Computed values

At the r2SCAN+rVV10 level, 1:2 ordered perovskite Ba3MgTa2O9 shows a lattice constant a of 5.760 Å and a lattice constant c of 7.079 Å. Measurements on it find a = 5.774, c = 7.095 Å (perovskite, ceramic).

At the rVV10 level, Gd1 Pd3 (space group Pm-3m) shows a lattice constant a of 4.177 Å. In the lab, it shows a = 4.08 Å (diffraction).

At the r2SCANh level, Ca1 I2 (space group P-3m1) shows a lattice constant a of 4.520 Å and a lattice constant c of 7.251 Å. In experiments on it, a = 4.48, c = 6.96 Å (diffraction).

At the optB86b-vdW level, kagome-staircase Ni3V2O8 shows a lattice constant a of 5.863 Å, a lattice constant b of 11.388 Å and a lattice constant c of 8.177 Å. When it is measured, a = 5.927, b = 11.377, c = 8.233 Å (orthorhombic Kagome-staircase, 300 K, Cmca setting, powder XRD, on the paper's own axes).

At the HSE06 hybrid DFT level, Mn1 O3 Y1 (space group P63cm) shows a lattice constant a of 6.125 Å and a lattice constant c of 11.385 Å. When it is measured, a = 6.148, c = 11.44 Å (hexagonal).

According to optB88-vdW, Magnéli phase V5O9 has a lattice constant a of 5.486 Å, a lattice constant b of 7.027 Å, a lattice constant c of 8.382 Å, a cell angle α of 69.28 degrees, a cell angle β of 75.20 degrees and a cell angle γ of 70.90 degrees. In experiments on V5O9 (P-1), a = 5.47 Å (four-circle X-ray diffraction, on the paper's own axes).

At the HSE06+D3 level, LaRh (space group Cmcm) shows a lattice constant a of 3.893 Å, a lattice constant b of 10.904 Å and a lattice constant c of 4.130 Å.

According to HSEsol, Ca1 N1 O2 Ta1 (space group Pmc21) has a lattice constant a of 7.730 Å, a lattice constant b of 5.517 Å and a lattice constant c of 5.621 Å.

At the DFT (PBE) level, TlTaS3 (space group Pnma) shows a lattice constant a of 9.469 Å, a lattice constant b of 3.526 Å and a lattice constant c of 14.698 Å. Measurements on it find a = 9.228, b = 3.503, c = 14.209 Å (diffraction, on the paper's own axes).

According to revPBE+D3, Be2SiO4 (space group R-3) has a lattice constant a of 12.485 Å and a lattice constant c of 8.261 Å. As measured, it has a = 12.474, c = 8.251 Å (phenakite).

According to SCAN, Ba4 Ga4 Se12 Sn1 (space group P-421c) has a lattice constant a of 13.758 Å and a lattice constant c of 6.515 Å. When it is measured, a = 13.607, c = 6.51 Å (tetragonal).

At the PBE+D3 level, B5 Ba1 K1 O9 (space group P21/c) shows a lattice constant a of 6.712 Å, a lattice constant b of 14.548 Å, a lattice constant c of 8.460 Å and a cell angle β of 104.74 degrees.

At the B3LYP level, Cs1 Gd1 Hg1 Se3 (space group Cmcm) shows a lattice constant a of 4.419 Å, a lattice constant b of 16.578 Å and a lattice constant c of 11.440 Å. Measurements on Cs1 Gd1 Hg1 Se3 (Cmcm) find a = 4.276, b = 15.877, c = 11.114 Å (153 K, diffraction, on the paper's own axes).

According to r2SCAN0, B3 Ca5 F1 O9 (space group Cm) has a lattice constant a of 8.098 Å, a lattice constant b of 15.981 Å, a lattice constant c of 3.523 Å and a cell angle β of 100.80 degrees. In experiments on it, a = 8.129, b = 16.051, c = 3.539 Å (diffraction structure determination, on the paper's own axes).

According to DFT (PBEsol), C15 CaAl2 has a lattice constant a of 7.942 Å. Experimentally, it has a = 8.038 Å (Cu2Mg type).

According to optB86b-vdW, alpha-Ce3Al has a lattice constant a of 6.678 Å and a lattice constant c of 5.170 Å. Experimentally, it has a = 7.04, c = 5.451 Å (α, hexagonal).